Calculations on α-GeSe with LDA yield a computed bandgap of 0.6 eV. Experimentally, GeSe (Pnma) has a band gap of 1.0 eV (single crystal, optical absorption). Calculations on P substituting for O in stishovite (SiO2) in P42/mnm (1 in 16) with WC yield a total spin moment ms of the cell of 1 μB and a maximum local spin moment of 0.712 μB. With PBEsol, we obtain for a (0001)-cut slab of Ti (thickness: approx. 12 Å) an electron work function of 4.6 eV. With PBE, we obtain for Zr substituting for Ti in baddeleyite-type TiO2 in P21/c (1 in 8) a computed max. energy gap near EF of 2.417 eV and a computed HOMO-LUMO gap of 2.417 eV. When undoped TiO2 (anatase, I41/amd) is measured, the band gap is 3.3 eV (approximate value). Calculations on Bi3AsSe6 in Cm with PBE+D3(BJ) yield a mean layer spacing of 9.405 Å. With SevenNet-0+D3(BJ) (machine-learned potential), we obtain for trigonal Cl1 Cu1 P1 Sb1 in P3m1, trigonal (remark: doubtful: it relaxed to a cell whose proportions differ from the given one's by over 8%) an E_f of -0.2 eV per atom. With PBE, we obtain for a freestanding sheet of ordered In0.5Ga0.5S0.5Se0.5 (remark: doubtful) a conduction band minimum below the vacuum level of 3.9 eV. With PBEsol, we obtain for trigonal N2 Ta1 W1 in P3m1, trigonal a volume per atom of 12 Å^3/atom. Calculations on the (001) surface of Fe2C in Pnnm (7.0 Å film) with CHGNet 0.3.0 (machine-learned potential) yield a surface energy γ of 1.8 J m⁻². With r²SCAN, we obtain for rhombohedral Fe1 O3 Sc1 in R32, rhombohedral (remark: not the ground state) a computed bandgap of 1.2 eV. With vdW-DF-cx, we obtain for a neutral C vacancy (VC) (site 2 of 2) in hexagonal C1 Sn1 in P63mc, hexagonal (32-atom supercell, C-rich conditions) (remark: doubtful: it includes the strain energy of another functional's geometry) a formation enthalpy of 0.1 eV. Calculations on orthorhombic Si2 Sn1(100) in Imma, orthorhombic (H-terminated 6.1 Å slab) with vdW-DF yield an IP of 4.8 eV. Calculations on MnFe2Co in P2/m with r²SCAN yield a DOS within ~0.4 eV of EF of 0.633 states/eV per atom, a spin polarisation of the electronic states near the Fermi level of -31.31 % and a maximum local spin moment of 3.217 μB. With HSE06, we obtain for Cu4InGa3O8 in P2/m a computed max. energy gap near EF of 2.153 eV and a computed HOMO-LUMO gap of 2.153 eV. Calculations on monoclinic Au1 In1 Sn1(001) in C2/m, monoclinic (11.6-Å-thick slab) with LDA yield an electron work function of 4.4 eV. Calculations on a (111)-cut slab of Au3 Pd1 (t ≈ 9 Å, outermost Au atoms replaced with Cd) with PBEsol yield an average nearest-neighbor distance ⟨dNN⟩ of 2.805 Å, a geometric thickness (center to center of the outermost atoms) of 7.282 Å and a dNN between a substituted site and the rest of the film of 2.861 Å.